DFT results

Crystal & Space group & System & Functional & Remark & Calculated electronic band gap [eV] & lab value \\
\hline
chalcopyrite MgSiP2 & - & - & vdW-DF3-opt2 & - & 1.31 & band gap = 2.03 eV (chalcopyrite, 298 K, pseudodirect, E perpendicular to c, photoconductivity) \\
chalcopyrite CdSnP2 & I-42d & on the r2SCAN+rVV10 structure & G0W0@r2SCAN, plus r2SCAN's shift by spin-orbit coupling & - & 1.16 & band gap = 1.17 eV (chalcopyrite, direct, lowest interband transition A) \\
cubic perovskite KZnF3 & - & on the r2SCAN structure & G0W0@r2SCAN & - & 8.35 & - \\
α-ZrW2O8 & - & - & r2SCAN0 & - & 6.40 & optical gap = 4.0 eV (at an unstated temperature) \\
Mg2GeSe4 & Pnma & on the r2SCAN structure & TASK & - & 2.47 & band gap = 2.02 eV (orthorhombic, single crystal) \\
Dy3Ga5O12 garnet & - & - & B3LYP & 4f levels left out & 5.43 & - \\
orthorhombic ZnSb & #61 & on the r2SCAN structure & HSE06 & - & 0.58 & band gap = 0.5 eV \\
α-Zn3P2 & - & on the r2SCAN structure & B3LYP & - & 1.42 & band gap = 1.5 eV \\
Ba2HgS5 & #62 & - & HSEsol & - & 2.67 & - \\
Mg3Al2Si3O12 & Ia-3d & - & r2SCAN+D4 & - & 6.11 & band gap = 8.7 eV (pyrope, 300 K, normal-incidence specular reflectance) \\
Rb3Ta2AsS11 & #9 & on the r2SCAN+rVV10 structure & CAM-B3LYP & - & 5.61 & optical gap = 2.21 eV (powder, electronic absorption spectroscopy) \\
YInO3 & P63cm & - & r2SCANh & - & 3.44 & band gap = 3.8 eV (powder, diffuse reflectance edge) \\
Rb2AgVS4 & #70 & - & AM05 & - & 1.34 & - \\
M'-type YTaO4 & - & on the r2SCAN structure & TASK & - & 5.24 & optical gap = 5.1 eV (at an unstated temperature, from absorption and luminescence, on a powder) \\
Sn2P2Se6 & #14 & - & r2SCANh & - & 2.04 & band gap = 1.73 eV (single crystal) \\
CaTe2O5 & P21/c & - & r2SCANh & - & 4.68 & - \\
K2Mn(SO4)2·2H2O & #2 & - & PBE0 & - & 6.64 & - \\
orthorhombic Ca2Ge & - & - & revTPSS & - & 0.32 & - \\
hematite (Fe2O3) & - & - & HSE06 & - & 3.42 & band gap = 2.3 eV (hematite, 298 K, n-type) \\
bowieite (Rh2S3) & - & on the r2SCAN structure & PBEsol+DMFT at 600 K with a fixed double counting, paramagnetic & - & 0.40 & band gap = 0.8 eV (orthorhombic, thermal gap) \\
Ga2SnGeS6 & #43 & on the r2SCAN+rVV10 structure & G0W0@PBE & - & 2.37 & - \\
NbBr5 & #2 & - & B3LYP & it relaxed far from the starting structure & 3.07 & NbBr5 (phase not stated): band gap = 2.0 eV \\
2D layered perovskite Cs3Sb2I9 & - & on the r2SCAN+rVV10 structure & HSE06 & - & 1.84 & band gap = 2.05 eV (layered perovskite) \\
Ag2In2GeSe6 & #9 & - & B3LYP & - & 1.75 & optical gap = 1.59 eV (single crystal, 200 K) \\